First-principles data

Calculations on a free-standing 2D crystal of GeSe (germanium(II) selenide) with PW91 yield a computed band gap of 0.84 eV.

With PBE, we obtain for trigonal Ca₂HfSnTe₆ (P3̄m1) (at 3 GPa) a computed band gap of 0.00 eV.

Calculations on ordered In<sub>0.5</sub>Ga<sub>0.5</sub>P<sub>0.5</sub>As<sub>0.5</sub> (Cm, monoclinic) (-2.25% biaxial strain in the (001) plane, other dimensions held) with PBEsol+D3 yield a computed band gap of 0.64 eV.

With PBE, we obtain for Ga<sub>2</sub>AlAs<sub>2</sub>Sb (Imm2, orthorhombic) a computed band gap of 0.23 eV.

Calculations on Sr<sub>3</sub>ZrTi<sub>2</sub>O<sub>9</sub> (P4/mmm, tetragonal) (+0.8% biaxial strain in the (001) plane) with PBE yield a computed band gap of 1.77 eV.

Calculations on 6H-ZnS (P63mc) (-4.5% biaxial strain in the (0001) plane, other dimensions held) with HSE06@PBE yield a computed band gap of 3.49 eV. As measured, unstrained ZnS (6H, P63mc) has a band gap of 3.84 eV.

Calculations on VCoSi (Pnma, orthorhombic) (+3% biaxial strain in the (001) plane, other dimensions held) with PBEsol yield a computed band gap of 0.00 eV.

Calculations on Na<sub>3</sub>V<sub>6</sub>N<sub>11</sub> (P4bm, tetragonal) (at 5 GPa) with PBEsol yield a computed band gap of 0.74 eV.

With HSE06@PBE, we obtain for Ga<sub>3</sub>AlIn<sub>2</sub>N<sub>6</sub> (P31m, trigonal) (-1.5% uniaxial strain along [1-100]) a computed band gap of 2.36 eV.

With LDA, we obtain for KCo<sub>2</sub>SbAs (I4mm, tetragonal) (-0.75% uniaxial strain along [001]) a computed band gap of 0.00 eV.

Calculations on InAl<sub>2</sub>P<sub>2</sub>As (P3m1, trigonal) with PW91 yield a computed band gap of 1.50 eV.

Calculations on Ag<sub>2</sub>LiScCl<sub>6</sub> (Fm-3m, cubic) (at 6 GPa) with PBEsol yield a computed band gap of 1.41 eV.

Calculations on 1T-SnSSe (+3.6% uniaxial strain along [11-20], other dimensions held) with PBEsol+D3 yield a computed band gap of 0.30 eV. When SnSSe (alloy, P-3m1) is measured, the band gap is 1.59 eV (nanostructure, diffuse reflectance).

Calculations on CaPbTi<sub>2</sub>O<sub>5</sub>S (Amm2, orthorhombic) with HSE06 yield a computed band gap of 2.92 eV.

With r2SCAN, we obtain for ordered BaZr<sub>0.5</sub>Ti<sub>0.5</sub>O<sub>3</sub> (P4/mmm, tetragonal) (at 16 GPa) a computed band gap of 2.84 eV. Measurements on BaZr0.5Ti0.5O3 (alloy, Pm-3m) at ambient pressure find a band gap of 3.3 eV (diffuse reflectance).

With HSE06, we obtain for Ga<sub>2</sub>AlN<sub>3</sub> (R3, rhombohedral) a computed band gap of 3.93 eV. When Ga2AlN3 (alloy, P63mc) is measured, the band gap is 4.09 eV (film, photoluminescence peak).

With LAK, we obtain for CsRbSnClI5 (Imm2) a computed band gap of 0.80 eV.

With GW (G0W0@PBE), we obtain for zinc-blende germanium carbide (F-43m, cubic) a computed band gap of 2.28 eV.

Calculations on CaAl<sub>2</sub>ZrO<sub>6</sub> (R32, rhombohedral) with HSE06@PBE yield a computed band gap of 5.69 eV.

With PBEsol, we obtain for Au<sub>2</sub>AgSn (Amm2, orthorhombic) (+4.5% uniaxial strain along [001], other dimensions held) a computed band gap of 0.00 eV.

Calculations on ordered AlSe<sub>0.75</sub>S<sub>0.25</sub> (P3m1, trigonal) with PBE0@PBE yield a computed band gap of 2.61 eV.

With PBE+D3(BJ), we obtain for ordered In<sub>0.5</sub>Ga<sub>0.5</sub>S<sub>0.5</sub>Se<sub>0.5</sub> (R3m, rhombohedral) a computed band gap of 0.76 eV.

With PBE, we obtain for VMoN<sub>2</sub> (P6<sub>3</sub>/mmc, hexagonal) a computed band gap of 0.00 eV.

Calculations on Nb<sub>2</sub>ZrSiO<sub>8</sub> (Pmm2, orthorhombic) with PBE yield a computed band gap of 0.00 eV.